DFT results

crystal; symmetry; case; method; remark; result; measured
Ti3VC2P2; P-3m1, #164; -; PBEsol; -; "near-Fermi-level density of states (DOS, window half-width ≈ 0.4 eV) 0.440 states/eV per atom; Voigt–Reuss–Hill shear modulus 118.0 GPa; aggregate Young's modulus Y (VRH) 298.3 GPa; largest normal-mode wavenumber at the simulation cell's Brillouin-zone center 618.2 1/cm; total-energy difference E − E(ordered P3m1) -0.569 meV/atom; Poisson's ratio from the Hill-averaged bulk and shear moduli 0.264"; -
Fe2Rh8Zn2SnPb3; I4/mmm, #139; +1.6% uniaxial deformation along [001]; HSE06; doubtful: the run may have ended in a false, metastable or unconverged electronic or spin state; "near-Fermi-level density of states (DOS, window half-width ≈ 0.4 eV) 0.303 states/eV per atom; spin polarisation near the Fermi level -31.07 %; largest atomic spin magnetic moment 3.639 μ_B"; -
Al5Zn; Pmma, #51; -; r²SCAN; -; near-Fermi-level density of states (DOS, window half-width ≈ 0.4 eV) 0.369 states/eV per atom; -
RhCo3Ni; Imm2, #44; -; PBEsol; -; "near-Fermi-level density of states (DOS, window half-width ≈ 0.4 eV) 1.333 states/eV per atom; largest atomic spin magnetic moment 1.672 μ_B"; -
WMoRe2Te8; Imm2, #44; -; r²SCAN+rVV10; doubtful: the average over energy may be far from the value at the Fermi level itself, and can even change the other way; near-Fermi-level density of states (DOS, window half-width ≈ 0.4 eV) 0.525 states/eV per atom; -
C12H12Cl4AuN2; P-1; at 1 GPa; rVV10; -; near-Fermi-level density of states (DOS, window half-width ≈ 0.4 eV) 0.102 states/eV per atom; -
MnCu4In; F-43m; spins tetrahedral; LDA; -; "near-Fermi-level density of states (DOS, window half-width ≈ 0.4 eV) 0.503 states/eV per atom; largest atomic spin magnetic moment 3.539 μ_B"; MnCu4In (P63mc): ordered moment = 4.5 μB (for Mn, at 22 K, by neutron diffraction)
CoPtNi3Al5; P4mm, #99; P4mm configuration, 18% heteroatomic pairs; OFR2; -; near-Fermi-level density of states (DOS, window half-width ≈ 0.4 eV) 0.464 states/eV per atom; -
URh2Si2; I4/mmm, #139; (110) in-plane biaxial strain of +3.6%, no out-of-plane cell relaxation; r²SCAN; -; "near-Fermi-level density of states (DOS, window half-width ≈ 0.4 eV) 0.554 states/eV per atom; largest atomic spin magnetic moment 2.447 μ_B"; unstrained URh2Si2 (ThCr2Si2 type, I4/mmm): ordered moment = 2 μB (for U)
Ba3Fe2GeO9; P-3m1, #164; -; BLYP; doubtful; near-Fermi-level density of states (DOS, window half-width ≈ 0.4 eV) 0.210 states/eV per atom; -
BaAu2VSe4; I222; spins ferromagnetic; LDA; -; "near-Fermi-level density of states (DOS, window half-width ≈ 0.4 eV) 0.378 states/eV per atom; spin polarisation near the Fermi level 77.79 %; largest atomic spin magnetic moment 0.928 μ_B"; -
Fe13Ge3; Pm-3m, #221; (001) plane strained biaxially by -0.75%; r²SCAN; -; "near-Fermi-level density of states (DOS, window half-width ≈ 0.4 eV) 0.634 states/eV per atom; spin polarisation near the Fermi level -44.47 %; largest atomic spin magnetic moment 2.885 μ_B"; -
CdI2-type FeBr2; P-3m1; spins up-up-down; LDA; -; "near-Fermi-level density of states (DOS, window half-width ≈ 0.4 eV) 1.175 states/eV per atom; spin polarisation near the Fermi level -23.38 %; largest atomic spin magnetic moment 3.264 μ_B; ΔE vs. the FM-start solution 97.73 meV per Fe atom"; FeBr2 (P-3m1): ordered moment = 3.9 μB (for Fe)
TiWAl10; P312, #149; (0001) plane strained biaxially by +0.5%; SCAN+rVV10; -; "near-Fermi-level density of states (DOS, window half-width ≈ 0.4 eV) 0.350 states/eV per atom; spin polarisation near the Fermi level -30.30 %"; -
PdSiTe; Pca21, #29; -; SCAN; -; near-Fermi-level density of states (DOS, window half-width ≈ 0.4 eV) 0.178 states/eV per atom; -
VS; P63mc; spins 90° spiral; PBEsol; -; "near-Fermi-level density of states (DOS, window half-width ≈ 0.4 eV) 0.919 states/eV per atom; largest atomic spin magnetic moment 1.963 μ_B; E − E(FM start) -4.615 meV per V atom"; -